Calculated properties

| Crystal | Symmetry | Case | Theory | Remark | Result |
|---|---|---|---|---|---|
| Cd3ZnO4 | Pmn21 | - | r²SCAN+rVV10 | - | formation energy from the elements -1.3 eV/atom |
| Ti7Zn8PrF48 | R-3, #148 | - | r2SCAN | - | mean atomic volume 13 Å³ per atom |
| SrSi2 (strontium disilicide) | Pnma, #62 | - | r2SCAN | - | r2SCAN-calculated ε_inf 11.99 |
| Ti6BaO12 | I4/m, #87 | - | r²SCAN+U | the magnetic order is undecided | maximum atomic magnetic moment μ_max 0.33 Bohr magnetons; magnetic polarization J 0.10 T; energy change from FM to the most stable non-FM ordering 0.0 meV per magnetic atom |
| SrSiF6 | R-3 | - | an estimate of Ce³⁺'s light (r²SCAN+U ΔSCF and a learned potential's force constants) | - | estimated Stokes shift for trivalent cerium 0.20 eV; estimated bandwidth of each component of the Ce³⁺ emission doublet at room temperature 177 meV |
| GaTa4B | P4/nbm, #125 | (112) surface plane | r2SCAN | - | electron work function 4.0 eV |
| Hf4ZrC4 | C2/m | (101) surface | r2SCAN | - | surface energy γ 2.1 J m-2 |
| GaZnAgSe3 | C222, #21 | (201) surface plane | r²SCAN+rVV10 | - | surface energy γ 0.5 J m-2 |
| V2ScO6 | Cm, #8 | - | r²SCAN+U | - | volumetric mass density 3.35 g/cm^3; decomposition energy (negative if stable) 56 meV atom⁻¹ |
| Fe3AuN | Pm-3m | (111) surface | r2SCAN | - | electron work function 5.2 eV |
| V3LaBa3O12 | Cm, #8 | (010) surface plane | r²SCAN+rVV10 | - | CBM depth below vacuum (semi-local functional) 3.07 eV; ionization energy (IE) calculated with a semilocal XC functional 6.92 eV |
| L12 MnPt3 | Pm-3m | (111) surface | PET-MAD, on structures that it relaxed and DFT didn't | on (111), C next to Mn, H to Mn and Pt | activation energy for dissociative chemisorption of CH4(g) (ML potential energies and geometries) 0.256 eV; MLIP activation barrier Ea for dissociation of adsorbed CH4 at MLIP-optimized geometries 0.50 eV; transition-state energy ETS for dissociative adsorption of CH4 (ML force field for both relaxation and energies) 0.26 eV |
| Ag2BaGeS4 | I-42m, #121 | - | HSE06 | - | valence band complexity factor Nv*K* from HSE06 1.0; HSE06 hole effective mass along the lightest direction 0.50 mₑ; HSE06-calculated hole mass mh along the highest-mass direction 0.83 mₑ; HSE06 minimum direct VB1–VB2 splitting near the VBM 1.34 eV; assured hole Fermi surface complexity factor (HSE06) 1.0; assured DOS mass md* for holes from HSE06 0.57 mₑ |
| CoScB4 | Pbam, #55 | - | r2SCAN | - | volumetric mass density 4.76 g/cm^3; decomposition energy (negative if stable) -39 meV atom⁻¹; crystal binding energy relative to isolated atoms 6.24 eV/atom; total density of states (TDOS) at EF 0.31 per eV per atom |
| BaLiSb | P63/mmc, #194 | - | G0W0 with spin-orbit coupling | - | computed electronic band gap 1.5 eV |
| SiBr2Cl2 (dibromodichlorosilane) | P21/c, #14 | - | r²SCAN+rVV10 | - | B0 7 GPa |